Calculations on LiAgGa2O4 [P-3m1] with r2SCAN meta-GGA yield a calculated smallest valence-to-conduction band separation at the same k-point of 3.11 eV.
Calculations on Ba2SrMoO6 [P2_1/c] with HSE06 hybrid DFT yield a calculated smallest valence-to-conduction band separation at the same k-point of 3.69 eV.
Experiment gives Ga0.5Al1.5O3 (alloy, R-3c) a band gap of 7.88 eV (film, XPS energy-loss onset). With HSE06 hybrid DFT, we obtain for ordered Ga0.5Al1.5O3 [Cm] a calculated smallest valence-to-conduction band separation at the same k-point of 5.90 eV, a crystal density of 4.27 g/cm^3 and an energy relative to the most stable decomposition products of 16 meV atom⁻¹.
Calculations on CaIn2As2 [P6_3/mmc] with HSE06 hybrid DFT yield a calculated smallest valence-to-conduction band separation at the same k-point of 0.47 eV and a calculated SOC-corrected band gap of 0.45 eV.
Calculations on Cd3O2S [Cc] with HSE06 hybrid DFT yield a calculated smallest valence-to-conduction band separation at the same k-point of 1.14 eV.
Calculations on MgPdUO6 [P312] with r2SCAN meta-GGA yield a calculated smallest valence-to-conduction band separation at the same k-point of 1.62 eV.
Calculations on PbSbF7 [P2_1] with HSE06 hybrid DFT yield a calculated smallest valence-to-conduction band separation at the same k-point of 5.89 eV.
Calculations on Mo2Te3Se [P-6m2] with HSE06 hybrid DFT yield a calculated smallest valence-to-conduction band separation at the same k-point of 0.52 eV and a calculated SOC-corrected band gap of 0.38 eV.
With HSE06 hybrid DFT, we obtain for KGaTe2 [I4/mcm] a calculated smallest valence-to-conduction band separation at the same k-point of 1.64 eV.
Calculations on Ag2ZnSiSe4 [Pc] with HSE06 hybrid DFT yield a calculated smallest valence-to-conduction band separation at the same k-point of 2.12 eV.
Calculations on NaLa3GeS3 [I4_132] with HSE06 hybrid DFT yield a calculated smallest valence-to-conduction band separation at the same k-point of 0.42 eV and a calculated SOC-corrected band gap of 0.20 eV.
In experiments on MgTe (F-43m), the band gap is 3.6 eV. In experiments on MgTe (phase not stated), the band gap is 3.49 eV. With HSE06 hybrid DFT, we obtain for MgTe (magnesium telluride) [Pm-3n] a calculated smallest valence-to-conduction band separation at the same k-point of 3.00 eV and a calculated SOC-corrected band gap of 2.88 eV.
Calculations on Li4MgZr3N6 [P3m1] with HSE06 hybrid DFT yield a calculated smallest valence-to-conduction band separation at the same k-point of 1.21 eV and a calculated SOC-corrected band gap of 0.33 eV.
Calculations on Ca3PbS4 [I4_132] with HSE06 hybrid DFT yield a calculated smallest valence-to-conduction band separation at the same k-point of 3.62 eV and a calculated SOC-corrected band gap of 3.31 eV.
With HSE06 hybrid DFT, we obtain for NaTaW3O12 [C2/c] a calculated smallest valence-to-conduction band separation at the same k-point of 4.49 eV, a crystal density of 5.72 g/cm^3 and an energy relative to the most stable decomposition products of 23 meV atom⁻¹.
With HSE06 hybrid DFT, we obtain for Sr4GeTe2 [Pbam] a calculated smallest valence-to-conduction band separation at the same k-point of 1.06 eV and a calculated SOC-corrected band gap of 1.06 eV.